Computed values

Task: estimate the r2SCAN result for TiVSi4 (F222).
Answer: compression modulus 166 GPa

Task: estimate the r2SCAN result for monoclinic Ra2Sr2HgSi (P2_1/m).
Answer: compression modulus 22 GPa

Task: estimate the r2SCAN result for hexagonal LaAuO2 (P6_3/mmc).
Answer: compression modulus 106 GPa

Task: estimate the r2SCAN result for orthorhombic Na2Si2O5 (Pbcn).
Answer: compression modulus 63 GPa

Task: estimate the r2SCAN result for orthorhombic Sr2IrO4 (Cmce).
Answer: compression modulus 140 GPa
Experiment gives Sr2IrO4 (I41/acd) a bulk modulus of 162 GPa (20 K, synchrotron powder XRD in a diamond anvil cell with helium).

Task: estimate the r2SCAN+U result for tetragonal Na2BaCoO4 (I-42m).
Answer: compression modulus 72 GPa

Q: What does r2SCAN give for monoclinic BaLaScZrO6 (Pc)?
A: The compression modulus is 154 GPa.

Task: estimate the r2SCAN result for TlBiTiSnO6 (R3m).
Answer: compression modulus 103 GPa

Q: What does r2SCAN give for cubic HfBi (P2_13)?
A: The compression modulus is 103 GPa.

Q: What does r2SCAN+U give for triclinic Tl3Cu2V2O8 (P-1)?
A: The compression modulus is 27 GPa.

Q: What does PBEsol give for trigonal Cs2RbH3 (P-3m1)?
A: The compression modulus is 15 GPa.

Q: What does r2SCAN+rVV10 give for trigonal GeAsH (P3m1)?
A: The compression modulus is 26 GPa.

Q: What does r2SCAN give for Mo8O15N (P1)?
A: The compression modulus is 275 GPa.

Q: What does PBEsol give for cubic LiAg2Ge (Fm-3m)?
A: The compression modulus is 81 GPa.

Task: estimate the r2SCAN+rVV10 result for LuYAsTe (R3m).
Answer: compression modulus 77 GPa

Q: What does r2SCAN give for tetragonal Sr4Ti4N7 (P-42m)?
A: The compression modulus is 114 GPa.

Task: estimate the r2SCAN result for hexagonal CaTe (P6_3/mmc).
Answer: compression modulus 40 GPa
Measurements on CaTe (Fm-3m) find a bulk modulus of 41.8 GPa (high-pressure X-ray diffraction).

Q: What does r2SCAN give for monoclinic KNbS2 (P2_1/m)?
A: The compression modulus is 68 GPa.

Task: estimate the r2SCAN result for perovskite KCuF3 (I4/mcm).
Answer: compression modulus 63 GPa

Q: What does r2SCAN give for rhombohedral InAlO3 (R3m)?
A: The compression modulus is 207 GPa.

Q: What does r2SCAN give for tetragonal KCo2S2 (I4/mmm)?
A: The compression modulus is 53 GPa.

Task: estimate the r2SCAN+rVV10 result for PbTe (P63/mmc).
Answer: compression modulus 44 GPa
When PbTe (Fm-3m) is measured, the bulk modulus is 40.1 GPa.

Q: What does r2SCAN give for tetragonal MgBeSiS4 (I-4)?
A: The compression modulus is 51 GPa.

Q: What does r2SCAN give for Cs2ZnAlAs2I (I-4m2)?
A: The compression modulus is 27 GPa.

Q: What does r2SCAN+U give for monoclinic Li6Mg3CrGe2O12 (Pm)?
A: The compression modulus is 90 GPa.

Q: What does r2SCAN give for trigonal Cu3Zn2Ga (P-3m1)?
A: The compression modulus is 134 GPa.

Q: What does r2SCAN+rVV10 give for tetragonal LaTe2 (P4/nmm)?
A: The compression modulus is 59 GPa.

Q: What does r2SCAN give for trigonal Ba2Mg4BiSb3 (P-3m1)?
A: The compression modulus is 39 GPa.

Q: What does r2SCAN give for rhombohedral CrB2 (R-3m)?
A: The compression modulus is 278 GPa.
Experiment gives CrB2 (P6/mmm) a bulk modulus of 228 GPa.

Task: estimate the r2SCAN result for hexagonal CdSe.
Answer: compression modulus 51 GPa
In experiments on it, the bulk modulus is 53 GPa (wurtzite).

Task: estimate the r2SCAN+rVV10 result for monoclinic IrSiS (P2_1/c).
Answer: compression modulus 175 GPa

Task: estimate the r2SCAN result for cubic TaFeAs (F-43m).
Answer: compression modulus 213 GPa